Calculated properties

monoclinic YNbO₄(0 1 0) surface (P2/c), 10.8-Å-thick slab | PBEsol | γ_surf: 1.44 J/m^2
CrAlO2Cl2 (Pmm2), Mn substituting for Cr, 1 in 4 | vdW-DF-C09 | net magnetic moment of the simulation cell (spin only): 13 μ_B | maximum site-projected spin moment: 3.806 μ_B
CaF2-type NiSi₂(1 1 1) surface, 6.2-Å-thick slab | r2SCAN | E_vac − EF: 4.60 eV [experimental value: NiSi2 (Fm-3m): work function = 5.03 eV]
CsCrS2 (R-3m), (11-20) surface, 7.3 Å film | HSE06 | theoretical band-gap energy: 1.55 eV
MoPt2-type VPt₂ (Immm) | PBE | cell parameter a: 2.743 Å | lattice parameter b: 3.819 Å | lattice parameter c: 8.416 Å | ρ: 16.62 g cm⁻³ | mean NN distance: 2.703 Å | shortest nearest-neighbor distance: 2.700 Å [experimental value: a = 2.73, b = 3.8, c = 8.323 Å (diffraction, on the paper's own axes)]
rhombohedral Hf₄N₃ (R3m) | MACE-MPA-0 (machine-learned potential) | cell volume per atom: 13.3 Å^3/atom
HgTe, film with its surfaces parallel to the (110) planes, roughly 7 angstroms thick | LDA | valence band maximum below the vacuum level: 5.11 eV
CuSe (P63/mmc) | PBE | cell volume per atom: 17.3 Å^3/atom
hexagonal LiZn₃(0001) surface (P6₃/mmc), 4.3-Å-thick slab | MACE-MPA-0 (machine-learned potential) | γ_surf: 0.72 J/m^2
Ni(1 1 1) surface, 14.0-Å-thick slab | WC | magnetic moment per atom: 0.63 μB per atom
orthorhombic SiO₂(1 0 0) surface (Pna2₁), 10.2-Å-thick slab | HSE06@PBE | theoretical band-gap energy: 4.24 eV [experimental value: bulk SiO2 (amorphous, fused silica): band gap = 9.0 eV (298 K)]
tetragonal HfNbO₄(0 0 1) surface (I4₁/a), 5.2-Å-thick slab | PBE | mean NN distance: 1.957 Å | film thickness t from the outermost nuclear positions: 4.408 Å | shortest nearest-neighbor distance: 1.937 Å
cubic NiAl(0 0 1) surface (P2₁3), 4.6-Å-thick slab | EAM (force field) | γ_surf: 1.83 J/m^2
monoclinic ordered GeS₀.₅Se₀.₅ (P2₁/m) | rev-vdW-DF2 | formation energy from the elements: -0.32 eV atom⁻¹
orthorhombic ZrTa₃Si₂Ge₂ (Fmmm) | PBE | ρ: 10.21 g cm⁻³ | mean NN distance: 2.654 Å | cell parameter a: 7.305 Å | lattice parameter b: 7.704 Å | lattice parameter c: 9.654 Å | mean separation ⟨d⟩ between zirconium and its 4 closest neighbors: 2.654 Å
trigonal MnFe₂(0001) surface (P3̄m1), 7.1-Å-thick slab | MEAM (force field) | γ_surf: 2.08 J/m^2
Ge2N2O (Cmc21), (010) surface, 11.6 Å film | PBEsol | γ_surf: 1.61 J/m^2
2H-WTe₂ | rev-vdW-DF2 | theoretical band-gap energy: 0.75 eV [experimental value: WTe2 (1T'): band gap = 0.06 eV (monolayer, film, epitaxial, approximate, spin-orbit gap, STS and ARPES)]
bcc Fe (Im-3m) | EAM (force field) | longitudinal acoustic velocity (polycrystalline average): 5.892 km s⁻¹ | speed of sound (shear waves, polycrystal): 3.194 km s⁻¹ | elastic Debye temperature θD: 466.5 K [experimental value: longitudinal speed of sound = 5960 m/s (298 K, Armco iron), transverse speed of sound = 3.24 km/s (α, 298 K), Debye temperature = 470 K (α)]
Ti, film with its surfaces parallel to the (001) planes, approx. thickness 12 Å, Ag instead of the outermost Ti | PBE | E_vac − EF: 3.70 eV
B1 LiCl(0 0 1) surface, 7.7-Å-thick slab | PBE (remark: doubtful: it includes the strain energy of another functional's geometry) | γ_surf: 0.11 J/m^2
monoclinic ordered Zr₀.₅Ti₀.₅Cu (Cm), Co_Cu (site 1 of 3), site fraction 1/12 | PET-OMat-S (machine-learned potential) | substitution energy E_sub: -0.43 eV
tetragonal Fe₂CoNi₂ (I4/mmm), Ag_Ni, site fraction 1/10 | r2SCAN (remark: doubtful: it includes the strain energy of another functional's geometry) | substitution energy E_sub: 1.18 eV
Cu, film with its surfaces parallel to the (0001) planes, approx. thickness 8 Å, Pd instead of the outermost Cu | r2SCAN | theoretical band-gap energy: 0.00 eV